A Pd dopant on a Rh site in Ag1 F4 Rh1 (space group Cmmm) (25% Pd) was studied in HSE, where its calculated gap between the highest occupied and lowest unoccupied levels equals 0.548 eV, its net magnetic moment of the simulation cell (spin only) equals 1 μB and its maximum local spin moment equals 0.809 μB.
Within HISS, the (101) surface of Y8InSe4 (space group I4/m) (3.8 Å film) is found to have a mean density of states in a window of roughly ±0.2 eV centred on E$_{F}$ of 0.666 states/eV per atom.
Within r²SCAN, Cu4 Ge1 Hg2 Pb1 S6 Se2 (space group Cm) is found to have a ΔE$_{f}$ of -0.31 eV per atom.
As2 In2 O1 Rb2(010) surface (space group C2/m) (6.4 Å film) was studied in MACE-MPA-0 (machine-learned potential), where its specific surface energy equals 0.39 J/m2.
Within GGA-PBEsol, the (11-20) surface of Hg3ZnSe2Te2 (space group R3m) (8.8 Å film) is found to have a specific surface energy of 0.12 J/m2.
Mo8 Nb1(110) surface (space group I4/mmm) (20.0 Å film) was studied in MGGAC, where its mean density of states in a window of roughly ±0.2 eV centred on E$_{F}$ equals 0.644 states/eV per atom.
Within r²SCAN, F1 Mg2 N1(001) surface (space group I4$_{1}$/amd) (5.0 Å film) is found to have a freestanding-film absorptance A(589 nm) of 0.267 % and a freestanding-film absorptance A(193 nm) of 6.680 %.
A 2D sheet of At2 Sn1 (space group P6$_{3}$mc) (2 layers) was studied in r²SCAN, where its m$_{e}$* equals 0.19 m0.
A neutral Mg-on-Cd antisite (site 1 of 3) in Cd5 Mg1 Te6 (space group P$\bar{4}$m2) (24-atom cell, from the pure elements) was studied in BEEF-vdW, where its defect formation energy equals -0.87 eV.
A neutral vacancy on the Th sublattice in Li2 S4 Th1 Tl2 (space group C2/m) (36-atom cell) was studied in DD-RSH-CAM, where its calculated maximum gap around the Fermi energy equals 1.802 eV and its calculated gap between the highest occupied and lowest unoccupied levels equals 1.802 eV.
AgGaTe2 (space group I-42d) was studied in MACE-MPA-0 (machine-learned potential), where its mean atomic volume equals 31.8 A^3/atom. When it is measured, the volume is 29.51 Å³/atom (diffraction).
Within optB88-vdW, Mg substituting for Si in NiSi2 (space group Fm-3m) (1 in 32) (remark: doubtful: it includes the strain energy of another functional's geometry) is found to have a substitutional energy of -0.91 eV.
Within GGA-PBEsol, a Ni dopant on an Al site in Ag1 Al1 Cu2 S4 (space group I$\bar{4}$2m) (1 in 4) is found to have a mean density of states in a window of roughly ±0.4 eV centred on E$_{F}$ of 0.630 states/eV per atom.
Within HISS, Mg1 Pb1 S1 Se1(11$\bar{2}$0) surface (space group P$\bar{6}$m2) (10.0 Å film) is found to have an ionization potential (IP) of 5.75 eV.
Within rigid-ion Morse (force field), O16 Sn1 Ti3 Zr4 (space group Pmm2) is found to have a G$_{H}$ of 112.1 GPa, a Young's modulus (Voigt–Reuss–Hill average) of 291.6 GPa, a frequency of the highest optical mode at Γ in the computed cell of 988.2 1/cm, a Poisson's ratio ν$_{H}$ in the Hill approximation of 0.300, a polycrystalline longitudinal sound velocity of 8.754 km/s and a transverse wave speed c$_{T}$ in a polycrystalline solid of 4.678 km/s.
Au1 Cl6 Cs2 Cu1(100) surface (space group I4/mmm) (14.2 Å film) was studied in HSE, where its avg. NN distance r$_{NN}$ equals 2.529 Å, its distance between the top and bottom atomic planes of the slab equals 14.52 Å and its separation of the closest pair of atoms equals 2.126 Å.
A neutral vacancy on the P sublattice (next to 4 Ga) in Al1 Ga3 P4 (space group I2$_{1}$2$_{1}$2$_{1}$) (32-atom cell) was studied in PBEsol+D3(BJ) (remark: doubtful: the moment doesn't fit the electron count, so bands are partly filled on this k-mesh), where its net magnetic moment of the simulation cell (spin only) equals 0.880 μB and its maximum local spin moment equals 0.077 μB.
A (110)-oriented film of Rh1 Ru1 Ti1 Zn1 (about 8 Å thick, with Ir for the outermost Rh) was studied in mBEEF, where its mean density of states in a window of roughly ±0.2 eV centred on E$_{F}$ equals 0.577 states/eV per atom.
Ga1 Ni1 O6 Si1 Sn1 (space group R3) was studied in vdW-DF2 (remark: doubtful), where its mean atomic volume equals 11.6 A^3/atom.
Within GGA-PBEsol, Mo5 Nb2 V1 (space group I4/mmm) is found to have a bulk elastic modulus of 244 GPa.
Within GGA-PBEsol, a Ge dopant on a Si site in chalcopyrite magnesium silicon arsenide (space group I$\bar{4}$2d) (1 in 16) is found to have a substitutional energy of 0.24 eV.
A neutral vacancy on the Mg sublattice (site 2 of 5) in Ag1 In1 Mg14 (space group P4/mmm) (32-atom cell, from the pure elements) was studied in rVV10 (remark: doubtful: it includes the strain energy of another functional's geometry), where its defect formation energy equals 0.92 eV.
Al1 Ir4(100) surface (space group I4/m) (9.0 Å film) was studied in DFT-LDA, where its E$_{vac}$ − E$_{F}$ equals 5.18 eV.
Ir2 Mg1 Zn6(11$\bar{2}$0) surface (space group R$\bar{3}$m) (14.6 Å film) was studied in r2SCAN+SOC, where its mean density of states in a window of roughly ±0.2 eV centred on E$_{F}$ equals 0.318 states/eV per atom.